Calculations on cubic HfO2 (Fm-3m) with DFT (LDA) yield an arithmetic mean of the Voigt and Reuss shear moduli of 127.6 GPa, a VRH Young's modulus of 333.8 GPa, an elastic stiffness constant C11 of 624.3 GPa, an elastic stiffness constant C12 of 123.0 GPa and an elastic stiffness constant C44 of 78.21 GPa. Measurements on HfO2 (P21/c) find a shear modulus of 109.2 GPa (powder, sonic resonance at room temperature). Measurements on HfO2 (monoclinic, P21/c) find a Young's modulus of 240 GPa (298 K). With DFT-r2SCAN, we obtain for CdS (cadmium monosulfide) (P3m1, #156) (-3% biaxial strain in the (0001) plane) a lattice constant a of 4.037 Å, a length of lattice vector c of 34.90 Å, a crystallographic density Dx of 4.871 g/cm^3, an avg. NN distance rNN of 2.522 Å, a shortest S nearest-neighbour distance of 2.521 Å and a longest S bond length in the first coordination shell of 2.527 Å. When unstrained CdS (wurtzite, zincblende) is measured, the density is 4.82 g/cm³ (300 K). With DFT (LDA), we obtain for ordered In₀.₂₅Ga₀.₂₅Al₀.₅P (Cm, #8) a V/N of 21.1 A^3/atom. Calculations on a two-dimensional crystal of CdP₂SnS₆ with DFT-PBE yield an ionization energy of 5.59 eV. Calculations on FeNiF₄ (Cmmm, #65) with LDA+U (remark: doubtful: the cell isn't fully relaxed) yield an electronic DOS in a window of about ±0.2 eV centered on the Fermi energy of 0.613 states/eV per atom, an electron spin polarization in an energy window around EF of -100 % and a maximum site-projected spin moment of 3.837 μ_B. With PET-OMat-S (machine-learned potential), we obtain for LiNa₂CuTe₂ (P6̄m2, #187) a bulk elastic modulus of 26 GPa. With HSE06@PBE, we obtain for ordered AlP₀.₂₅Sb₀.₇₅ (Pmm2, #25) (+2% biaxial strain in the (001) plane) a calculated bandgap energy of 1.23 eV. With PBE+D3(BJ), we obtain for CaF₂ (calcium difluoride) (Fm3̄m, #225) (+1.5% uniaxial strain along [110], other dimensions held) a lowest Γ-point phonon frequency excluding acoustic modes (imaginary reported as negative) of 229.2 cm^-1. With DFT-PBE, we obtain for ZrMoN₂ (P3̄m1, #164) (+2% biaxial strain in the (11-20) plane) (remark: doubtful) a ⟨vF⟩ of 3.227 10⁵ m/s. Calculations on WTeMoO9 (P3m1) (+3% shear strain between [0001] and [1-100]) with DFT-PBEsol yield an avg. NN distance rNN of 1.856 Å, a shortest W nearest-neighbour distance of 1.855 Å and a longest W bond length in the first coordination shell of 1.942 Å. Calculations on MgGe₃O₇ (C2, #5) with vdW-DF-cx yield a calculated bandgap energy of 2.76 eV. Calculations on Au₂O₃ (gold sesquioxide) (Fdd2, #43) with GLLB-SC yield an effective mass of electrons of 0.98 m_e. With r2SCAN+D3(BJ), we obtain for ordered Ga₀.₂₅Al₀.₇₅P₀.₇₅As₀.₂₅ (R3m, #160) a harmonic average of the effective mass of holes over crystal directions of 0.322 m_e. With DFT-PBEsol, we obtain for ordered In₀.₅Ga₁.₅O₃ (Cm, #8) (+1% biaxial strain in the (010) plane) a longest In bond length in the first coordination shell of 2.212 Å and an out-of-plane strain ε⊥ for the (010) orientation of -0.615 %. With DFT-r2SCAN, we obtain for ordered Zr₀.₅Hf₀.₅Si (Pmmm, #47) (remark: doubtful: it includes the strain energy of another functional's geometry) a ΔHf of -0.49 eV per atom. With PBEsol+SOC, we obtain for a two-dimensional crystal of ordered AlSe₀.₅S₀.₅ a calculated bandgap energy of 1.98 eV. With DFT-r2SCAN, we obtain for ZrW₂MoN₄ (P3m1, #156) a lattice constant a of 2.894 Å, a length of lattice vector c of 11.65 Å, a crystallographic density Dx of 12.00 g/cm^3 and an avg. NN distance rNN of 2.183 Å. With GFN1-xTB (tight binding), we obtain for MoSSe (P3m1, #156) (+0.75% biaxial strain in the (0001) plane) (remark: doubtful: it relaxed to a cell whose proportions differ from the given one's by over 8%) a V/N of 19.3 A^3/atom. Calculations on Cd3ZnS4 (Cmmm) with PET-MAD-S 1.6 (machine-learned potential) yield a ΔHf of -0.73 eV per atom. Calculations on AuInH₄ (Cmmm, #65) with DFT (LDA) (remark: doubtful: it includes the strain energy of another functional's geometry) yield a ΔHf of 0.22 eV per atom. With DFT-PBE, we obtain for InGaAlSb₃ (P3m1, #156) (+4.5% shear strain between [1-100] and [0001]) a total energy per atom referenced to zero strain of 4.427 meV/atom and a σ_shear of 1.001 GPa. Calculations on fluorite-type cobalt disilicide (Fm3̄m, #225) (-0.5% biaxial strain in the (001) plane) with DFT (LDA) yield an electronic DOS in a window of about ±0.2 eV centered on the Fermi energy of 0.330 states/eV per atom, a ⟨vF⟩ of 7.687 10⁵ m/s, a total energy per atom referenced to zero strain of 0.449 meV/atom and an average in-plane stress (σxx + σyy)/2 (tensile > 0) of -1.210 GPa. With DFT-PBE, we obtain for cubic Mn3Ga (Fm-3m) (+1% biaxial strain in the (001) plane, other dimensions held) (remark: not the ground state; doubtful) an electronic DOS in a window of about ±0.2 eV centered on the Fermi energy of 1.023 states/eV per atom and an electron spin polarization in an energy window around EF of -39.17 %. With DFT-PBEsol, we obtain for rock-salt boron nitride a crystallographic density Dx of 3.898 g/cm^3, an avg. NN distance rNN of 1.742 Å, a lattice constant a of 3.484 Å and a ⟨d⟩ from the B site to its 6 NNs of 1.742 Å. In the lab, BN (phase not stated) shows a density of 2.3 g/cm³ (ceramic, 298 K).